| crystal | space group | case | functional | result | measured |
|---|---|---|---|---|---|
| Be3GeP2S2 | P-4m2 | - | DFT-r2SCAN | bulk modulus 94 GPa | - |
| cobalt monogermanide | Pnma | NSP calculation | DFT-r2SCAN | density ρ 8.52 g/cm³; crystal binding energy relative to isolated atoms 4.35 eV/atom; density of states at the Fermi level 0.729 per eV per atom | CoGe (Ni3Sn4 type, C2/m): density = 8.24 g/cm³ (pycnometric) |
| LiFe5O8 | P4332 | - | DFT-r2SCAN | volume 10.2 Å3/atom | volume = 10.32 Å³/atom (diffraction) |
| Sc<sub>7</sub>LiB<sub>8</sub>O<sub>4</sub> | P-3m1 | - | DFT-r2SCAN | density ρ 3.82 g/cm³; E<sub>compound</sub> − E<sub>competing</sub> phases 46 meV per atom; crystal binding energy relative to isolated atoms 6.34 eV/atom; density of states at the Fermi level 0.24 per eV per atom | - |
| Mg2BeTe3 | Imm2 | temperature: 300 | Boltzmann equation in PET-MAD, on a structure that the potential relaxed and DFT didn't | MLIP-BTE fraction of phonon thermal conductivity arising from intermode tunneling at 300 K 0.51 %; four-phonon scattering rate normalized to the total rate for heat-carrying phonons at 300 K (BTE with MLP force constants) 14.5 %; mean free path above which phonons carry half of the heat at 300 K (Boltzmann transport, machine-learned potential) 121.6 nm; κ<sub>L</sub> along a at 300 K (MLIP, BTE) 15.83 W/m-K; lattice contribution to the thermal conductivity along b at 300 K (Boltzmann transport, ML interatomic potential) 14.23 W/m-K; c-axis lattice thermal conductivity at 300 K from the Boltzmann transport equation with a machine-learned potential 14.08 W/m-K | - |
| HgCa<sub>2</sub>AsP | Cmc2<sub>1</sub> | temperature: 300 | Boltzmann equation in PET-MAD, on a structure that the potential relaxed and DFT didn't | MLIP-BTE fraction of phonon thermal conductivity arising from intermode tunneling at 300 K 21.77 %; four-phonon scattering rate normalized to the total rate for heat-carrying phonons at 300 K (BTE with MLP force constants) 15.8 %; mean free path above which phonons carry half of the heat at 300 K (Boltzmann transport, machine-learned potential) 2.7 nm; κ<sub>L</sub> along a at 300 K (MLIP, BTE) 0.92 W/m-K; lattice contribution to the thermal conductivity along b at 300 K (Boltzmann transport, ML interatomic potential) 0.54 W/m-K; c-axis lattice thermal conductivity at 300 K from the Boltzmann transport equation with a machine-learned potential 0.79 W/m-K | - |
| MgScHo(201) | Pnma | - | DFT-PBEsol | workfunction 3.28 eV | - |
| Re<sub>2</sub>NbTa<sub>2</sub>(001) | I4/mmm | - | DFT-r2SCAN | workfunction 4.24 eV | - |
| TaTcSi | P-62m | - | DFT-r2SCAN | net spin moment 0.00 μB/atom | - |
| rock-salt thallium monobromide | Fm-3m | - | r2SCAN with independent particles and HSE06's gap | Abbe number 11.6; difference in optical absorption threshold between polarizations 0.00 eV; ε<sub>∞</sub> (IPA) 4.63; photovoltaic efficiency limit for an absorber thickness of 500 nm 5.5 %; absorption coefficient at 589 nm 0.00 per μm | TlBr (Pm-3m): electronic permittivity = 5.4 (square of refractive index) |
| AuAgSe<sub>2</sub> | C2/m | - | r2SCAN+rVV10 | density ρ 8.93 g/cm³; crystal binding energy relative to isolated atoms 3.10 eV/atom; density of states at the Fermi level 0.287 per eV per atom | - |
| Ge2ON2 | Imm2 | - | a calculation of effective masses (r2SCAN on HSE06's structure, without spin-orbit coupling) | separation ΔE between the top valence band and the next lower band at the hole band edge 0.83 eV | - |
| CoLiB<sub>4</sub> | Pbam | - | DFT-r2SCAN | density ρ 3.73 g/cm³; E<sub>compound</sub> − E<sub>competing</sub> phases 131 meV per atom; crystal binding energy relative to isolated atoms 5.33 eV/atom; density of states at the Fermi level 0.32 per eV per atom | - |
| SiC | P3m1 | carriers: holes, per-atom: 0.05 | DFT-r2SCAN | r2SCAN T<sub>c</sub> for p-type doping of 0.05 holes per atom 0.2 K; T<sub>c</sub> (anisotropic, r2SCAN, 0.05 holes/atom) 0.3 K; λ (r2SCAN, 0.05 holes/atom) 0.30; Allen–Dynes log-average phonon frequency (0.05 holes/atom, r2SCAN) 62.1 meV | SiC (phase not stated): superconducting temperature = 1.4 K (B-doped) |
| MgAg<sub>2</sub>Te<sub>2</sub> | P-3m1 | - | r2SCAN+rVV10 | density ρ 6.63 g/cm³; E<sub>compound</sub> − E<sub>competing</sub> phases 41 meV per atom; crystal binding energy relative to isolated atoms 3.05 eV/atom | - |
| TiPtBa<sub>2</sub>O<sub>6</sub> | Fm-3m | temperature: 300 | Boltzmann equation in r2SCAN+U | κ<sub>l</sub>,avg at T = 300 K from r²SCAN+U 7.30 W/m-K; lowest directional κ<sub>L</sub> at 300 K (r2SCAN+U, phonon BTE) 7.34 W/m-K; κ<sub>lat</sub> anisotropy ratio (max/min) at 300 K from BTE calculations using r2SCAN with a Hubbard U correction 1.00; average phonon linewidth-to-frequency ratio at 300 K from the Boltzmann transport equation with r2SCAN+U 2.09 %; proportion of κ<sub>lat</sub> due to intermode phonon tunnelling at 300 K (Boltzmann transport, r²SCAN+U) 5.31 % | - |